PBEsol run on tungsten molybdenum nitride (WMo3N4) (space group P-3m1), Bi at the Mo position (Bi_Mo) (site 1 of 2), 8.33% Bi substitution finished: average DOS within approximately ±0.4 eV of the Fermi level = 0.412 states/eV per atom
r2SCAN run on SbAs(11-20) (space group R3m), thickness t = 14.2 Å finished: IP = 4.8 eV
r²SCAN+D3(BJ) run on alpha-BeBr2 finished: lattice parameter a = 5.512 Å, lattice parameter b = 10.40 Å, c = 5.527 Å [lab value: a = 5.569, b = 10.405, c = 5.543 Å (diffraction, on the paper's own axes)]
PBE run on tungsten niobium silicide (WNbSi4) (space group I41/amd), (0 0 1) surface plane, thickness t = 16.0 Å finished: vacuum work function = 4.3 eV
PBE run on Ga3Sn, (010) film, about 8 Å thick (on the ordered crystal's own axes), with Zn for the outermost Sn finished: vacuum work function = 4.2 eV
HSE06@PBE run on InGaAlAs3 (space group P3m1), (11-20) surface, 8.2 Å film finished: electron affinity χ = 3.7 eV
GLLB-SC run on thallium yttrium sulfide (TlYS2) (space group R-3m), (11-20) surface plane, thickness t = 4.0 Å finished: theoretical band gap Eg = 4.9 eV
PBEsol run on thallium tin chloride (Tl2SnCl6) (space group Fm-3m) finished: lattice parameter a = 9.865 Å, volumetric mass density = 5.120 g/cm^3, ⟨dNN⟩ = 2.672 Å, average distance from Tl to its 12 nearest neighbors = 3.488 Å [lab value: a = 9.99 Å (K2PtCl6 type (J1_1))]
PBE+D3(BJ) run on Sn4S4Te3Se (space group P3m1) finished: formation energy from the elements = -0.3 eV per atom
RPBE run on cuprite (Cu2O), (1 1 1) surface plane, thickness t = 9.8 Å (remark: doubtful: it includes the strain energy of another functional's geometry) finished: γ_surf = 0.4 J m-2
PBE+D3(BJ) run on VPBr (space group P3m1), two-dimensional (2D) nanosheet, 2-layer finished: cleavage energy = 0.6 J m-2
PBEsol run on In2GaP2Sb (space group P3m1), neutral Sb-on-Ga antisite (next to 1 P and 3 Sb), 36-atom cell finished: avg. 1NN radial relaxation around the defect (+ outward, − inward) = 0.345 Å, maximum host-atom displacement Δr_max = 1.208 Å
MACE-MPA-0 (machine-learned potential) run on Zn2InAl3O8 (space group P1), neutral Al vacancy (site 3 of 3), 28-atom cell, from the pure elements finished: formation energy E_f = 11.2 eV
LAK run on sodium lithium fluoride (Na2LiF3) (space group P-3m1), (10-10) surface plane, thickness t = 11.0 Å finished: electron affinity χ = 1.3 eV
PBE run on MoAlB MAB phase, Cd at the Al position (Cd_Al), 1 out of 10 finished: average DOS within approximately ±0.4 eV of the Fermi level = 0.223 states/eV per atom
PBEsol+D3 run on As2Se3 (space group P21/c), two-dimensional (2D) nanosheet, 1-layer finished: IP = 5.3 eV
PBE+D3(BJ) run on In2TeS (space group P3m1) finished: bulk modulus K = 26 GPa
rev-vdW-DF2 run on Sn2PtSSe5 (space group P3m1), As substituting for S, 1 in 4 finished: lattice parameter a = 3.822 Å, c = 16.88 Å, ⟨d⟩ from the doped site to its 3 NNs = 2.542 Å, relative change in volume per atom = -0.406 %
LDA (VWN) run on CoFe intermetallic (space group Cmmm), (1 0 0) surface plane, thickness t = 6.9 Å finished: average DOS within approximately ±0.2 eV of the Fermi level = 1.147 states/eV per atom, spin polarisation of the electronic states near the Fermi level = -71.56 %, largest single-site spin moment (m_max) = 2.857 μ_B
HSE06@PBE run on Al4P3As (space group Cm) finished: theoretical band gap Eg = 2.2 eV
r²SCAN+D3(BJ)-ATM run on Na4SeSO8 (space group F222), N at the O position (N_O) (4-fold site), 1 out of 16 finished: total magnetic moment per cell = 1 μ_B, largest single-site spin moment (m_max) = 0.557 μ_B
MACE-MPA-0 (machine-learned potential) run on RhCo2NiAl4 intermetallic (space group P4/mmm) finished: V/N = 12 Å^3/atom
EAM (force field) run on AgPt3Au2 intermetallic (space group C2) finished: transverse elastic wave velocity in the polycrystal = 1.510 km/s, elastic-constant Debye temperature TD = 203.7 K
EAM (force field) run on Co3NiCu (space group Imm2), (010) surface, 7.1 Å film finished: γ_surf = 1.9 J m-2
PBE run on PtIn2 (space group Fm-3m) finished: average DOS within approximately ±0.2 eV of the Fermi level = 0.375 states/eV per atom, average electron speed at the Fermi level = 11.46 10⁵ m/s
PBEsol run on AlBN2 (space group Pmc21), Si at the B position (Si_B), 1 out of 8 finished: total magnetic moment per cell = 1 μ_B, largest single-site spin moment (m_max) = 0.101 μ_B
rVV10 run on TaW3Se4Te4 (space group P3m1), Br substituting for Te (site 2 of 4), 1 in 12 finished: average DOS within approximately ±0.4 eV of the Fermi level = 0.409 states/eV per atom
AM05 run on NaTl intermetallic (space group Fd-3m), (0 0 1) surface plane, thickness t = 5.6 Å finished: vacuum work function = 2.3 eV
SevenNet-l3i5+D3(BJ) (machine-learned potential) run on cesium rubidium oxide (Cs3Rb5O4) (space group Cm) finished: formation energy from the elements = -1.1 eV per atom
LDA run on GeSiN2O(1 0 0) (space group P21), thickness t = 19.2 Å finished: theoretical band gap Eg = 3.2 eV
revPBE run on B1 MgSe(0 0 1), thickness t = 8.2 Å finished: theoretical band gap Eg = 1.9 eV [lab value: bulk MgSe (zincblende, F-43m): band gap = 4.0 eV]
MACE-MPA-0+D3(BJ) (machine-learned potential) run on NaNO2 (space group Imm2), (010) surface, 11.0 Å film finished: γ_surf = 0.6 J m-2